Calculated properties

r2SCAN gives Rb2PdH2 (space group I4/mmm) a density ρ of 3.92 g/cc, an energy relative to competing phases of -26 meV/atom and a crystal binding energy relative to isolated atoms of 2.34 eV per atom. r2SCAN gives LiAg2VS4 (space group P-42m) a computed min. direct gap of 0.79 eV. r2SCAN predicts that sodium cerium oxide (NaCeO2) (space group I41/amd) has an E_f of -2.9 eV per atom. PBE+U predicts that calcite-type ferric borate has a magnetic moment of 0.0 μ_B/atom. r2SCAN+rVV10 gives Ta3Nb2S2 (space group I4/mmm) a density ρ of 11.02 g/cc, an energy relative to competing phases of -9 meV/atom, a crystal binding energy relative to isolated atoms of 7.08 eV per atom and a DOS at the Fermi level of 0.42 per eV per atom. r2SCAN predicts that intermetallic ZrFe4Co (space group F-43m) has a magnetic moment of 1.8 μ_B/atom. r2SCAN+rVV10 gives CrSbS3 (space group Pnma) a volume of 20 A^3/atom. r2SCAN predicts that N4Nb3O2Rb (space group Immm) has a volume of 15 A^3/atom. PBEsol, on the structure from r2SCAN+rVV10 predicts that LaH(CN2) (space group P21/m) has an optical dielectric constant ε∞ (PBEsol) of 5.23. r2SCAN gives BaCa2BN3 (space group P4/mmm) a magnetic moment of 0.0 μ_B/atom. r2SCAN gives full-Heusler Co2GaTi a density ρ of 7.94 g/cc, an energy relative to competing phases of -85 meV/atom, a crystal binding energy relative to isolated atoms of 4.75 eV per atom and a DOS at the Fermi level of 0.26 per eV per atom. r2SCAN+rVV10 gives manganese rhodium germanide (Mn4Rh5Ge) (space group R-3m) an E_f of -0.5 eV per atom. r2SCAN+rVV10 gives rhombohedral bismuth(III) selenide (space group R-3m) an E_f of -0.4 eV per atom. In the lab, it shows a formation enthalpy of -33.45 kcal/mol (298 K, thermochemical measurement). r2SCAN gives potassium hexabromoselenate (space group Fm-3m) an E_f of -1.0 eV per atom. PBEsol+U+V gives iron(II) pyrophosphate (space group C2/m) (element: Fe) an average U value from linear response theory of 7.45 eV, a mean linear-response V (metal–ligand) of 1.03 eV and a d-projected weight at the valence-band maximum (VBM) within PBEsol+U+V of 26 %. r2SCAN+rVV10 gives cesium iron oxide (Cs6Fe4O9) (space group P1) a density ρ of 5.00 g/cc, an energy relative to competing phases of -1 meV/atom and a crystal binding energy relative to isolated atoms of 4.38 eV per atom. r2SCAN+U+rVV10 gives Fe2O3·2H2O (space group C2) a volume of 11 A^3/atom. r2SCAN+U predicts that MgNi2(BO3)2 (space group Pnn2) has an E_f of -2.3 eV per atom. r2SCAN+rVV10 predicts that intermetallic TaNi6Al (space group P63/mmc) (without spin polarization) has a density ρ of 10.25 g/cc, a crystal binding energy relative to isolated atoms of 5.60 eV per atom and a DOS at the Fermi level of 0.152 per eV per atom. r2SCAN gives BaSiN2 (space group Cmce) a computed band gap Eg of 3.4 eV. Experiment gives it an optical gap of 4.1 eV (roughly, at an unstated temperature). r2SCAN predicts that vanadium ruthenium phosphide (VRuP) (space group P-62m) has a shear modulus G of 120 GPa and a Young's modulus of 304 GPa. r2SCAN+U predicts that cesium lithium manganese oxide (Cs2LiMnO4) (space group Pmn21) has a volume of 18 A^3/atom. r2SCAN+rVV10 gives thallium gallium telluride (Tl3GaTe4) (space group I-42m) a density ρ of 7.75 g/cc, an energy relative to competing phases of 12 meV/atom and a crystal binding energy relative to isolated atoms of 2.86 eV per atom. HSEsol predicts that Cu2S5Si2 (space group P1) has a magnetic moment of 0.0 μ_B/atom.